Li2VGaO4 [P2/m]
functional: DFT (PBE)
density of states within about 0.2 eV of the Fermi level: 0.328 states/eV per atom
spin polarisation near the Fermi level: 100 %
largest spin moment on one atom: 1.800 μB

LaMn2Ge2 [I4/mmm]
functional: DFT (PBEsol)
density of states within about 0.2 eV of the Fermi level: 0.651 states/eV per atom
spin polarisation near the Fermi level: -23.02 %
largest spin moment on one atom: 1.991 μB
measured: ordered moment = 3.13 μB (for Mn, roughly, the total of in-plane spiral and ferromagnetic components, at 28 K, by neutron diffraction, on a powder)

hexagonal YPdAl [P-62m], constrained to the YNiAl lattice
functional: DFT (PBEsol)
density of states within about 0.2 eV of the Fermi level: 0.649 states/eV per atom

cubic AlWMoNi [F-43m]
functional: LAK
density of states within about 0.2 eV of the Fermi level: 0.774 states/eV per atom
mean Fermi velocity: 3.154 10⁵ m/s

Y4AgHg2Cd [R-3m]
functional: DFT (r2SCAN)
density of states within about 0.2 eV of the Fermi level: 0.613 states/eV per atom

cubic TiAl2 [Fm-3m]
functional: DFT (PBEsol)
remark: doubtful
density of states within about 0.2 eV of the Fermi level: 0.643 states/eV per atom

hcp cadmium [P63/mmc]
functional: DFT (PBEsol)
density of states within about 0.2 eV of the Fermi level: 0.216 states/eV per atom
shear modulus (Hill average): 20.48 GPa
Young's modulus (Hill average): 54.69 GPa
elastic constant C11: 126.1 GPa
elastic constant C12: 57.26 GPa
elastic constant C13: 38.20 GPa
measured: shear modulus = 24 GPa (polycrystal, 298 K), Young's modulus = 49.6 GPa (293 K, isotropic aggregate), C11 = 115.2 GPa (single crystal, 300 K), C12 = 39.8 GPa (hexagonal, single crystal, 293 K, isothermal), C13 = 39.9 GPa (hcp, single crystal, 300 K, adiabatic)

Ni4AgCuSn2 [Pm]
functional: DFT (r2SCAN)
density of states within about 0.2 eV of the Fermi level: 0.570 states/eV per atom